As measured, Pt3Fe (Pm-3m) has a volume of 14.42 Å³/atom (diffraction). EAM (force field) predicts that isoferroplatinum (Pt₃Fe) has a volume per atom of 13.9 Å³ per atom. PET-OMAD-S (machine-learned potential) predicts that SnGe₂N₄ (Imma) has a volume per atom of 11.0 Å³ per atom. PBE predicts that AuNa₃ (Fm-3m) has a volume per atom of 24.8 Å³ per atom. PBE gives SnMg₂SiN₄ (P2₁) a volume per atom of 12.4 Å³ per atom. PBEsol predicts that Ge₂SnSiO₈ (Immm) has a volume per atom of 9.8 Å³ per atom. When Te (P3121) is measured, the volume is 34.00 Å³/atom (diffraction). PBE predicts that trigonal Te (P3121) has a volume per atom of 35.0 Å³ per atom. When ZrGeO4 (I41/a) is measured, the volume is 10.41 Å³/atom (diffraction). r2SCAN predicts that scheelite ZrGeO₄ has a volume per atom of 10.5 Å³ per atom. MACE-MPA-0 (machine-learned potential) gives Sn₂ZnCdO₆ (R3) a volume per atom of 12.7 Å³ per atom. In experiments on SnSe (Fm-3m), the volume is 27.27 Å³/atom (diffraction). PBEsol predicts that rock-salt SnSe (Fm-3m) has a volume per atom of 26.1 Å³ per atom. Measurements on TaNO (P21/c) find a volume of 10.66 Å³/atom (diffraction). PBE gives β-TaNO (P21/c) a volume per atom of 10.8 Å³ per atom. PBE gives SnPbCs₂I₅Cl (Pmmm) a volume per atom of 49.3 Å³ per atom. PBEsol gives Rb₄HCl₃ (P4/mmm) a volume per atom of 33.6 Å³ per atom.